DFT results

Mg₃Au [P6₃/mmc]
functional: WC
average DOS within approximately ±0.4 eV of the Fermi level: 0.324 states/eV per atom

Cd5ZnSe3Te3 [Cm], neutral Se-on-Te antisite (next to 3 Cd and 1 Zn), 36-atom cell, from the pure elements
functional: LDA
formation energy: -0.39 eV

(110) Mo₆C₅ surface [C2/m], 8.8 Å thick
functional: PET-OMAD-S (machine-learned potential)
surface energy: 2.15 J m-2

Ni₄Pt₂Fe [R-3m]
functional: EAM (force field)
Hill shear modulus: 57.90 GPa
E_VRH: 157.0 GPa
C11: 281.5 GPa
C12: 143.8 GPa
C13: 119.9 GPa
C33: 300.3 GPa

CrNiO₄, 2D sheet
functional: PBE
magnetization M: 0.33 Bohr magnetons per atom

ZnTiTaSi [Fmmm]
functional: MACE-MPA-0 (machine-learned potential)
remark: doubtful: the cell and its end members may not have kept one structure
mixing enthalpy with respect to Pmmm Ti₂ZnSi and Pmmm Ta₂ZnSi: -19.54 meV per atom

alpha-PbO2-type SnO2 [Pbcn], (100) surface, 7.2 Å film
functional: HSE06
calculated VBM–CBM gap: 2.54 eV
experiment: SnO2 (Pbcn): band gap 3.79 eV (film, (100) face, optical transmittance)

MoCrC2 [P-3m1]
functional: PBE+D2
calculated VBM–CBM gap: 0.00 eV

(10-10) wurtzite MgTe surface [P6₃mc], 11.9 Å thick
functional: PBEsol+D3
VBM depth below vacuum: 5.83 eV

willemite-II Si₃N₄, neutral H in an interstitial position (Hᵢ), silicon-rich, 28 atoms/cell
functional: PET-OMat-S (machine-learned potential)
formation energy: 1.01 eV

SiC [Cm], Al substituting for Si (site 5 of 5), 1 in 15
functional: LDA
average DOS within approximately ±0.4 eV of the Fermi level: 0.065 states/eV per atom

Cd4S2SeTe [Pm], neutral Cd-on-Te antisite, 32-atom cell, from the pure elements
functional: r2SCAN
formation energy: 2.74 eV